LiCaGe2 (Pnma): theory against experiment

Volume. Calculations give 20.74 Å³/atom with r²SCAN+rVV10, 20.99 Å³/atom with r²SCAN, 20.43 Å³/atom with GGA-PBEsol and 21.32 Å³/atom with GGA-PBE. Experiment gives 21.35 Å³/atom (diffraction).